First-principles data

According to r²SCAN, monoclinic AcInO2Se in P21/m has an energy separation between the two highest valence bands of 0.01 eV. According to r²SCAN, Mg3In2Sn2 in C2/m has an In 5s electron count per atom (filled states) of 1.4, an In 5s-band center vs. E_F (occupied states) of -5.22 eV, an In 5p electron count per atom (filled states) of 2.4, an In 5p-band center vs. E_F (occupied states) of -3.02 eV, a Sn 5s electron count per atom (filled states) of 1.6 and a Sn 5s-band center vs. E_F (occupied states) of -7.17 eV. According to r2SCAN+U, orthorhombic RbUWO6 in Imma has a mean atoms-in-molecules (AIM) charge on Rb of 0.93 e, a mean atoms-in-molecules (AIM) charge on U of 2.90 e, a mean atoms-in-molecules (AIM) charge on W of 3.28 e and a mean atoms-in-molecules (AIM) charge on O of -1.18 e. According to r²SCAN, rhombohedral HfTiCN in R3m has a DOS at E_F with SOC of 0.30 per eV per atom and a cohesive energy including spin-orbit coupling of 7.26 eV atom⁻¹. At the r2SCAN+U shifted to the HSE06 gap level, rhombohedral Rb2TlNiF6 in R-3 shows a n_o(589 nm) of 1.81 and a refractive index at 589 nm for light polarized along c of 2.02. At the r²SCAN level, tetragonal YInSn2 in I4/mmm shows an electronic DOS at the Fermi energy of 0.37 per eV per atom. At the r²SCAN level, Sr2PtZrO6 in Fm-3m shows a C11 of 375 GPa, a C12 of 83.9 GPa and a C44 of 66.2 GPa. At the r²SCAN level, trigonal Sr3ScTi2O9 in P-3m1 shows a B_0 of 163 GPa. According to r²SCAN, cubic ZrNbCr4 in F-43m has a volume of 14.3 Å3/atom. At the r²SCAN level, trigonal LaCu2P2 in P-3m1 shows an E_form of -0.80 eV atom⁻¹. At the r2SCAN+U level, YbWF6 in P-1 shows a total magnetic moment per atom of 0.25 μB per atom. At the r2SCAN shifted to the HSE06 gap level, cubic LiGdNiSn in F-43m shows a direct absorption coefficient at 589 nm of 53 per μm and an ideal solar cell efficiency for a 0.5 μm thick absorber with direct absorption only of 11.3 %. At the r2SCAN+U+rVV10 level, ZnMn3O10 in P1 shows an elastic shear modulus of 26.8 GPa, a Young's modulus of 66.5 GPa, a Poisson's ratio (μ) of 0.24, a D_calc of 3.64 g/cm^3, a bulk modulus under hydrostatic loading of 21.2 GPa and a universal anisotropy index A^U of 23. At the r²SCAN level, orthorhombic Fe6GaAl in Cmmm shows a mean atoms-in-molecules (AIM) charge on Fe of -0.22 e, a mean atoms-in-molecules (AIM) charge on Ga of -0.09 e and a mean atoms-in-molecules (AIM) charge on Al of 1.39 e. According to r²SCAN, orthorhombic Ba2RhPtIn4 in Amm2 has an E_form of -0.69 eV atom⁻¹. At the r2SCAN+rVV10 level, trigonal ErH2Cl in P-3m1 (remark: 4f levels left out) shows a hull distance of 0.0 meV/atom and a D_calc of 6.15 g/cm^3. According to r²SCAN, rhombohedral SrZn(SO4)2 in R-3 has a B_0 of 68 GPa. According to r²SCAN, monoclinic LiMoO2(AsO4) in P21 has a mean atoms-in-molecules (AIM) charge on Li of 0.92 e, a mean atoms-in-molecules (AIM) charge on Mo of 2.84 e, a mean atoms-in-molecules (AIM) charge on As of 2.88 e and a mean atoms-in-molecules (AIM) charge on O of -1.11 e. According to r²SCAN, orthorhombic Ti2IrZn in Cmcm has a D_calc of 9.82 g/cm^3. According to r2SCAN shifted to the HSE06 gap, rhombohedral Rb2HgV2O7 in R-3m has a direct absorption onset at α = 1 μm⁻¹ of 4.89 eV, a computed optical absorption onset relative to E_g of 0.34 eV, a direct absorption onset at α = 10 μm⁻¹ of 5.10 eV, a direct absorption coefficient at 589 nm of 0.00 per μm and an ideal solar cell efficiency for a 0.5 μm thick absorber with direct absorption only of 0.0 %. At the r2SCAN+rVV10 level, hexagonal Ca2Sn3Bi3 in P-62m (remark: metallic, and in good metals electrons carry most of the heat) shows a bulk-to-shear modulus ratio of 1.82, a longitudinal acoustic velocity of 3.08 km s⁻¹, a shear wave velocity of 1.73 km s⁻¹, a mean sound velocity v_m of 1.93 km s⁻¹, a Debye temp. of 185 K and a minimum lattice thermal conductivity κ_min of 0.38 W/(m·K). At the r2SCAN+rVV10 level, rhombohedral LaAgTeS in R-3m shows a ∂E_g/∂p of 19.9 meV/GPa, a computed dE_g/d ln V of -1.17 eV, a computed direct band gap deformation potential ∂E_g,dir/∂ln V of -0.81 eV and a bulk modulus under hydrostatic loading of 58.6 GPa. According to r2SCAN+U, orthorhombic BaSrFe4O8 in Cmc21 has a volume of 14.8 Å3/atom. Experiment gives BaSrFe4O8 (P-31m) a volume of 14.83 Å³/atom (diffraction). At the HSE level, monoclinic NH4VP2O7 in P21/c shows a computed bandgap of 3.19 eV.